| formula | space group | case | expt. | method | result |
|---|---|---|---|---|---|
| 2H-carborundum | P63mc, #186 | O_C defect, substitution level 1/18 | - | r2SCAN meta-GGA | unit-cell parameter a 3.064 Å; lattice constant c 5.116 Å; average of the 4 shortest interatomic distances from the doping site 2.006 Å; atomic volume change ΔΩ/Ω0 0.671 % |
| silver tetracyanoborate | P-43m, #215 | Ti_Ag defect, substitution level 1/4 | - | r2SCAN meta-GGA | unit-cell parameter a 5.687 Å; average of the 4 shortest interatomic distances from the doping site 2.039 Å; atomic volume change ΔΩ/Ω0 -2.918 % |
| Sn5Ge3Si4 | P3m1, #156 | As_Ge defect (next to 3 Ge and 1 Sn), substitution level 1/9 | - | r2SCAN meta-GGA | unit-cell parameter a 4.210 Å; lattice constant c 20.94 Å; average of the 4 shortest interatomic distances from the doping site 2.623 Å; atomic volume change ΔΩ/Ω0 0.203 % |
| MgCdHg2Se4 | P3m1 | - | - | r2SCAN meta-GGA | unit-cell parameter a 4.332 Å; lattice constant c 14.10 Å |
| η-Sn4Au | Ccce, #68 | - | a = 6.516 Å (298 K, Bond X-ray diffractometry, on the paper's own axes); Sn4Au (η, PtSn4 type, Aea2): density 9.2 g/cm³ | r2SCAN meta-GGA | unit-cell parameter a 6.588 Å; length of lattice vector b 11.91 Å; lattice constant c 6.488 Å; theoretical density 8.764 g/cm^3; average nearest-neighbor distance 2.893 Å; shortest interatomic distance d_min 2.893 Å |
| UN2 | Fm-3m | - | a = 5.32 Å (cF12), density 11.73 g/cm³ (cubic, theoretical (full) density) | HSE06 hybrid DFT | unit-cell parameter a 5.215 Å; theoretical density 12.46 g/cm^3; average nearest-neighbor distance 2.258 Å; shortest interatomic distance d_min 2.258 Å |
| Bi2PbPo4 | R-3m, #166 | - | - | r2SCAN+rVV10 | unit-cell parameter a 4.546 Å; lattice constant c 42.91 Å |
| SnAu4Mg3 | Im-3m, #229 | Ga_Sn defect, substitution level 1/4 | - | r2SCAN meta-GGA | unit-cell parameter a 6.620 Å; average of the 8 shortest interatomic distances from the doping site 2.735 Å; atomic volume change ΔΩ/Ω0 -1.478 % |
| Ir2SrAs2 | I4/mmm, #139 | Al_As defect, substitution level 1/10 | - | r2SCAN meta-GGA | unit-cell parameter a 4.088 Å; lattice constant c 11.87 Å; average of the 4 shortest interatomic distances from the doping site 2.450 Å; atomic volume change ΔΩ/Ω0 -1.573 % |
| CV2 | P-3m1, #164 | - | a = 2.906, c = 4.597 Å (Mo2C type, pseudohexagonal) | r2SCAN meta-GGA | unit-cell parameter a 2.876 Å; lattice constant c 4.502 Å |
| Nb6Mg3O11 | P-3m1, #164 | Al_Mg defect (6-fold site), substitution level 1/6 | - | r2SCAN meta-GGA | unit-cell parameter a 6.043 Å; lattice constant c 7.429 Å; average of the 6 shortest interatomic distances from the doping site 1.940 Å; atomic volume change ΔΩ/Ω0 -0.707 % |
| Y4AsP2 | P21/m, #11 | Zr_Y defect (next to 4 P), substitution level 1/16 | - | r2SCAN meta-GGA | unit-cell parameter a 3.964 Å; length of lattice vector b 13.21 Å; lattice constant c 6.792 Å; average of the 4 shortest interatomic distances from the doping site 2.695 Å; atomic volume change ΔΩ/Ω0 -1.406 % |
| BaB2GeO6 | R-3 | Al substituting for B, 25% Al | - | HSE06 hybrid DFT | unit-cell parameter a 4.894 Å; lattice constant c 17.66 Å; average of the 3 shortest interatomic distances from the doping site 1.764 Å; atomic volume change ΔΩ/Ω0 4.174 % |
| Al6N2P3As | Cm, #8 | Sb_N defect (site 1 of 2), substitution level 1/6 | - | r2SCAN meta-GGA | unit-cell parameter a 13.75 Å; length of lattice vector b 3.695 Å; lattice constant c 8.717 Å; average of the 4 shortest interatomic distances from the doping site 2.553 Å; atomic volume change ΔΩ/Ω0 5.972 % |
| SnPd5 | Cmmm, #65 | - | - | r2SCAN meta-GGA | unit-cell parameter a 4.063 Å; length of lattice vector b 11.42 Å; lattice constant c 4.042 Å |
| Ga4NP2Sb | Pmm2 | Se substituting for Sb, 1 in 4 | - | r2SCAN meta-GGA | unit-cell parameter a 3.783 Å; length of lattice vector b 3.811 Å; lattice constant c 10.73 Å; average of the 4 shortest interatomic distances from the doping site 2.528 Å; atomic volume change ΔΩ/Ω0 -0.895 % |
| half-Heusler IrZrAs | F-43m, #216 | - | - | r2SCAN meta-GGA | unit-cell parameter a 6.124 Å |
| TiZr4HfN6 | Pm, #6 | C_N defect (next to 2 Ti and 4 Zr), substitution level 1/12 | - | r2SCAN meta-GGA | unit-cell parameter a 5.565 Å; length of lattice vector b 3.209 Å; lattice constant c 7.839 Å; average of the 6 shortest interatomic distances from the doping site 2.232 Å; atomic volume change ΔΩ/Ω0 0.705 % |
| NaCaClBr2 | Cmcm | Se substituting for Br, 1 in 12 | - | HSE06 hybrid DFT | unit-cell parameter a 4.185 Å; length of lattice vector b 13.66 Å; lattice constant c 10.03 Å; average of the 2 shortest interatomic distances from the doping site 2.957 Å; atomic volume change ΔΩ/Ω0 0.627 % |
| alpha-nickel(II) molybdate | C2/m, #12 | Be_Ni defect (site 1 of 2), substitution level 1/4 | - | r2SCAN meta-GGA | unit-cell parameter a 9.501 Å; length of lattice vector b 8.795 Å; lattice constant c 7.582 Å; average of the 6 shortest interatomic distances from the doping site 2.249 Å; atomic volume change ΔΩ/Ω0 -0.919 % |
| Ca3C3Cl2 | Cmcm, #63 | Sr_Ca defect (8-fold site), substitution level 1/12 | - | r2SCAN meta-GGA | unit-cell parameter a 3.865 Å; length of lattice vector b 13.47 Å; lattice constant c 11.51 Å; average of the 8 shortest interatomic distances from the doping site 2.820 Å; atomic volume change ΔΩ/Ω0 1.332 % |
| Ag2Ba2S2Se | P-1, #2 | I_S defect, substitution level 1/10 | - | r2SCAN meta-GGA | unit-cell parameter a 4.502 Å; length of lattice vector b 6.363 Å; lattice constant c 7.757 Å; average of the 2 shortest interatomic distances from the doping site 3.240 Å; atomic volume change ΔΩ/Ω0 1.919 % |
| Hf2YN3 | P-3m1, #164 | - | - | r2SCAN meta-GGA | unit-cell parameter a 3.263 Å; lattice constant c 8.086 Å; theoretical density 10.87 g/cm^3; average nearest-neighbor distance 2.280 Å; shortest interatomic distance d_min 2.241 Å |
| NbIr | Pmma | - | NbIr (L1_0, P4/mmm): density 15.2 g/cm³ | r2SCAN meta-GGA | unit-cell parameter a 13.73 Å; length of lattice vector b 2.860 Å; lattice constant c 4.844 Å; theoretical density 14.93 g/cm^3; average nearest-neighbor distance 2.767 Å; shortest interatomic distance d_min 2.759 Å |